Calculated properties

Crystal; Space group; Method; Lattice constant a [Å]; Density [g/cm³]; Mean distance to the nearest neighbour [Å]; measured
Ag2AlLi; Fm-3m, cubic; DFT (PBEsol); 6.238; 6.833; 2.701; a = 6.316 Å (diffraction)